DFT results

| Formula | Space group | Method | Atomic volume [Å^3/atom] | observed |
|---|---|---|---|---|
| Tl₃Cu₂SnBr₉ | P-3m1 | r²SCAN+rVV10 | 28 | - |
| C₆H₉NO₇S | P-1 | r²SCAN+rVV10 | 10 | volume = 10.75 Å³/atom (93 K, diffraction) |
| K₂CrHf₂S₆ | C2/m | r²SCAN | 24 | - |
| BaMn₂P₂ | I4/mmm | r²SCAN | 21 | volume = 21.29 Å³/atom (diffraction) |
| Cs₃Pb₂F₇ | I4/mmm | r²SCAN | 24 | - |
| In₂SnTe | I-42d | r²SCAN+rVV10 | 36 | - |
| TiO(SeO₄) | Pnma | r²SCAN | 15 | - |
| Pd₁₃Zn₃ | Amm2 | r²SCAN | 15 | - |
| CoP3O9 | P-1 | r²SCAN+U | 12 | - |
| CaMgHgF₆ | P4₂nm | r²SCAN | 14 | - |
| TiFeAl | Pnma | r²SCAN | 14 | - |
| YZr₄S₈ | R-3m | r²SCAN | 23 | - |
| GeSbS | Pnna | r²SCAN+rVV10 | 29 | - |
| LaAm4N5 | I4/m | r²SCAN | 16 | - |
| Rb3Pu2ZrSe6 | C2/m | r²SCAN+rVV10 | 30 | - |
| URuSn | P-62m | r²SCAN | 21 | - |